MS-PBEl run on MgSc2Pd3 in P4/mmm, at 5 GPa finished: mean atomic volume = 16.7 Å³/atom
HSE06 run on Ti2PtPdGa2 in P-6m2 finished: mean atomic volume = 15.1 Å³/atom
r²SCAN run on TiMnRhGe in F-43m, +0.8% biaxial strain parallel to (001) finished: mean atomic volume = 13.2 Å³/atom
GGA-PBEsol run on HfZrMoPt in P4mm finished: mean atomic volume = 17.8 Å³/atom
HSE06 run on SrZn in Cmcm finished: mean atomic volume = 32.9 Å³/atom
HSE06+D3(BJ) run on 1T-TaS2 in P-3m1, -1.2% biaxial strain parallel to (0001) finished: mean atomic volume = 17.7 Å³/atom [observed: unstrained TaS2 (Fmm2): volume 35.06 Å³/atom (diffraction)]
SOGGA run on ordered Sc0.25In0.25Al0.5N in R-3m, at 10 gigapascals finished: mean atomic volume = 9.6 Å³/atom
SevenNet-0 (machine-learned potential) run on V2CGe in P6_3/mmc finished: mean atomic volume = 11.9 Å³/atom
rigid-ion Morse (force field) run on Mg2GeO4 in Fd-3m, uniaxial [001] strain of +3% finished: mean atomic volume = 10.5 Å³/atom [observed: unstrained Mg2GeO4 (Fd-3m): volume 10.01 Å³/atom (diffraction)]
SCAN+rVV10 run on Sc2IrCu in Fm-3m finished: mean atomic volume = 16.4 Å³/atom
GGA-PBEsol run on Sr2Au3Ge in R-3m, +1.5% biaxial strain parallel to (0001) finished: mean atomic volume = 22.3 Å³/atom
r2SCAN+SOC run on RuRh in Pmmn finished: mean atomic volume = 13.6 Å³/atom
r2SCAN+SOC run on Rh2MgIn in P4/mmm finished: mean atomic volume = 15.6 Å³/atom
GGA-PBEsol run on HfMo2O in Cmmm finished: mean atomic volume = 14.2 Å³/atom
r2SCAN+rVV10 run on ordered In0.75Ga0.25Se0.5S0.5 in R3m finished: mean atomic volume = 26.6 Å³/atom
GGA-PBEsol run on Rb5AuI4 in I4/mmm, +1.5% biaxial strain parallel to (001) finished: mean atomic volume = 48.5 Å³/atom